Simulation summary

When LaTe (Fm-3m) is measured, the volume is 33.32 Å³/atom (diffraction). When rock-salt LaTe (Fm-3m) is calculated with GGA-PBEsol, the volume is 32.6 Å³ per atom.
When monoclinic Zn3CdSe2Te2 (Pm) (P = 0.5 GPa) is calculated with r2SCAN+D4, the volume is 26.4 Å³ per atom.
When SiGe (P3m1) (at 1 GPa) is calculated with MACE-MPA-0 (machine-learned potential), the volume is 21.5 Å³ per atom.
When monoclinic Al6TaNb (C2/m) ((001)-plane biaxial strain: +2%) is calculated with PET-OMat-S (machine-learned potential), the volume is 16.5 Å³ per atom.